Simulation summary

* tetragonal Pd$_7$Au$_6$Sn$_3$ in P4/mmm, point defect C$_\text{i}$[0], 32 atoms/cell: r²SCAN largest shift of a host atom 0.370 Å
* tetragonal MnPd$_5$Bi in P4/mmm, point defect V$_\text{Mn}$[0], 28 atoms/cell: r²SCAN density of states within about 0.4 eV of the Fermi level 0.556 states/eV per atom, spin polarisation near the Fermi level 5.47 %, net spin moment of the cell 13.85 μB, largest spin moment on one atom 4.160 μB
* trigonal ordered Sn$_{0.5}$Ge$_{0.5}$Se in P3m1, point defect V$_\text{Se}$[0] (site 3 of 6), 36 atoms/cell: HSE06 computed widest gap near the Fermi level 0.443 eV, computed gap between filled and empty levels 0.443 eV
* LiCaAs, slab cut parallel to the (001) plane, thickness of about 8 Å, with substitution of the outermost Ca by Sr: PBEsol+D3 electron affinity 1.7 eV
* monoclinic CuMnBiSe$_3$(1 0 0) surface in P2$_1$/m, 15.1-Å-thick slab: r²SCAN (remark: not the ground state) electron affinity 4.2 eV
* rhombohedral Pd$_3$Te$_2$(0001) surface in R32, 7.9-Å-thick slab: HSE06 computed band gap 0.0 eV
* tetragonal TiMoCu in P4/nmm, point defect Cu$_\text{Ti}$[0], 24 atoms/cell: HSE06 density of states within about 0.4 eV of the Fermi level 0.459 states/eV per atom
* cubic YScAgZn in F$\bar{4}$3m, point defect Hg$_\text{Zn}$, 1 out of 8: PET-OMat-S (machine-learned potential) substitution energy -0.3 eV
* SrB2MnO6 in R-3, neutral Sr vacancy, 40-atom cell, from the pure elements: SCAN+rVV10 (remark: doubtful: it includes the strain energy of another functional's geometry) defect formation energy 11.5 eV
* rhombohedral InAl$_3$As$_3$Sb(11$\bar{2}$0) surface in R3m, 4.2-Å-thick slab: r²SCAN electron affinity 3.6 eV
* trigonal WTiSi$_2$C$_4$(11$\bar{2}$0) surface in P3m1, 6.3-Å-thick slab: HSE06 computed smallest direct gap 0.616 eV
* C1b MnRhSb: r²SCAN lattice constant a 6.101 Å; vs measured: a = 6.145 Å (diffraction)
* orthorhombic Co$_3$Ni$_5$ in Cmmm: PBEsol longitudinal speed of sound in a polycrystal 6.493 km/s, transverse speed of sound in a polycrystal 3.571 km/s, elastic Debye temperature 543.0 K
* orthorhombic NbSiC$_2$ in Pmn2$_1$: HSE06 (remark: doubtful: it includes the strain energy of another functional's geometry) energy of formation 0.1 eV/atom
* Ba6NO3F2 in C2/m: r2SCAN+D3(BJ)-ATM volume 22 Å³/atom
* monoclinic VWSiC$_3$ in Cm: BEEF-vdW computed band gap 0.0 eV
* tetragonal NaBGeO$_4$(1 0 0) surface in I$\bar{4}$, 4.8-Å-thick slab: HSEsol+SOC ionization energy 7.0 eV
* BaCo2N2 in I4/mcm, (101) surface, 7.5 Å film: PET-OMat-S (machine-learned potential) surface energy 0.8 J/m2
* Cs2Rb3CuSb2 in R3m: optB88-vdW energy of formation -0.5 eV/atom
* cubic Ca$_6$Mg$_2$O(1 1 1) surface in Fm$\bar{3}$m, 17.5-Å-thick slab: PBEsol surface energy 0.6 J/m2
* tetragonal NaGaGeS$_4$ in I$\bar{4}$, point defect B$_\text{Ge}$, 1 out of 4: r2SCAN+rVV10 net spin moment of the cell 1 μB, largest spin moment on one atom 0.114 μB
* Mg6In2N in Fm-3m, neutral In vacancy, 72-atom cell, from the pure elements: LDA (remark: doubtful: it includes the strain energy of another functional's geometry) defect formation energy 0.8 eV
* BiSeO3Cl in P212121, neutral O vacancy (site 3 of 3), 24-atom cell, from the pure elements: HSE06 defect formation energy 2.4 eV
* tetragonal TiIrCoAl(1 1 0) surface in P4mm, 6.4-Å-thick slab: r²SCAN density of states within about 0.2 eV of the Fermi level 0.612 states/eV per atom
* tetragonal cadmium silicon diarsenide in P$\bar{4}$m2, point defect Cd$_\text{As}$[0], 32 atoms/cell: PBEsol density of states within about 0.4 eV of the Fermi level 0.224 states/eV per atom
* trigonal KAgRuCl$_6$ in P312, point defect Ag$_\text{i}$[0], 27 atoms/cell: CAM-B3LYP computed gap between filled and empty levels 3.344 eV, net spin moment of the cell 5 μB, largest spin moment on one atom 1.540 μB
* delta-AuSn in P63/mmc, no. 194, Re substitutional on Sn, 1-in-16 replacement: HSE06 density of states within about 0.4 eV of the Fermi level 0.306 states/eV per atom, spin polarisation near the Fermi level -0.04 %, largest spin moment on one atom 3.420 μB
* delafossite PdCoO$_2$ in R$\bar{3}$m: PBEsol density of states within about 0.4 eV of the Fermi level 0.314 states/eV per atom
* tetragonal Rh$_2$AuIn in P4/mmm: PET-OMAD-S (machine-learned potential) shear modulus (Hill average) 52.43 GPa, Young's modulus (Hill average) 143.8 GPa, elastic constant C11 300.7 GPa, elastic constant C12 78.30 GPa, elastic constant C13 180.1 GPa, elastic constant C33 205.6 GPa
* tetragonal Mg$_5$Au$_3$ in I4/mcm: PET-OMat-S (machine-learned potential) bulk modulus 66 GPa
* YFe$_4$Sn$_6$, slab cut parallel to the (001) plane, ca. 9 Å thick, in the ordered crystal's own setting: HISS density of states within about 0.2 eV of the Fermi level 0.235 states/eV per atom, spin polarisation near the Fermi level 11.45 %, largest spin moment on one atom 2.970 μB
* D022 niobium trialuminide, point defect Sc$_\text{Nb}$, 20% Sc substitution: r2SCAN+rVV10 density of states within about 0.4 eV of the Fermi level 0.276 states/eV per atom